First-principles data

Q: What does GGA-PBEsol give for Ag1 Au3 Sr2 [Cm]?
A: The lowest zone-centre optic mode frequency (negative when imaginary) is 50.78 cm^-1.

Task: estimate the r²SCAN result for a neutral oxygen interstitial (O_{i}) in Fe1 Mg2 O4 [Fddd] (28-atom simulation cell, with respect to the elemental phases).
Answer: E_f 1.7 eV

Q: What does GGA-PBEsol give for neutral rhodium on the magnesium site (RhMg) (13-fold site) in Ag1 Mg6 Rh1 [I4/mmm] (72-atom simulation cell, with respect to the elemental phases) (remark: doubtful)?
A: The E_f is 0.2 eV.

Q: What does PET-OMAD-S (machine-learned potential) give for a neutral tungsten vacancy (VW) (next to 8 W) in Ta2 Ti1 W5 [I4/mmm] (32-atom simulation cell, with respect to the elemental phases)?
A: The E_f is 4.8 eV.

Q: What does PET-OMAD-S (machine-learned potential) give for Pd1 Rh4 V5 [P4/mmm]?
A: The C44 is 119.0 GPa and the Voigt-Reuss-Hill Poisson ratio ν_VRH is 0.310.

Q: What does HISS give for S1 Zr2 [Cmcm]?
A: The calculated energy gap is 0.0 eV.

Task: estimate the GGA-PBEsol result for a (11-20)-oriented hexagonal GOS surface (5.7 Å thick).
Answer: largest local magnetic moment (spin contribution) 6.852 μ_B

Q: What does HSE give for Au5 Y3 [P-62m]?
A: The calculated energy gap is 0.0 eV.

Task: estimate the r²SCAN result for a (100)-oriented Nb1 Pd8 surface [I4/mmm] (4.1 Å thick).
Answer: electronic DOS in a window of about ±0.2 eV centered on the Fermi energy 1.217 states/eV per atom

Task: estimate the HSE12s result for a (110)-oriented Cu2 Ir1 Ni1 surface [P4mm] (3.7 Å thick).
Answer: total magnetic moment per atom 0.6 μB per atom

Q: What does r²SCAN give for La5 Ru1 Te4 [I4/m]?
A: The cell parameter a is 10.10 Å, the lattice parameter c is 6.574 Å, the ρ is 6.463 g/cm^3, the average nearest-neighbour interatomic distance is 2.992 Å and the min. internuclear distance is 2.751 Å.

Task: estimate the DFT-LDA result for Al1 Ge3 Rh4 Y2 [P-4m2].
Answer: electronic DOS in a window of about ±0.4 eV centered on the Fermi energy 0.571 states/eV per atom

Q: What does HSE give for a substitutional gallium dopant (GaTi) in hcp titanium (1/36 substitution)?
A: The electronic DOS in a window of about ±0.4 eV centered on the Fermi energy is 0.670 states/eV per atom.

Task: estimate the SCAN+rVV10 result for hafnium replacing titanium (HfTi) in gadolinium titanate [Fd-3m] (1/8 substitution) (remark: doubtful: it includes the strain energy of another functional's geometry).
Answer: substitution energy -1.1 eV

Task: estimate the PET-OMat-S (machine-learned potential) result for delta′-niobium mononitride.
Answer: V/N 11 Å³/atom
Experimentally, it has a volume of 10.55 Å³/atom (diffraction).

Task: estimate the HISS result for Au1 Hf4 Rh1 [P4/mmm].
Answer: electronic DOS in a window of about ±0.4 eV centered on the Fermi energy 0.394 states/eV per atom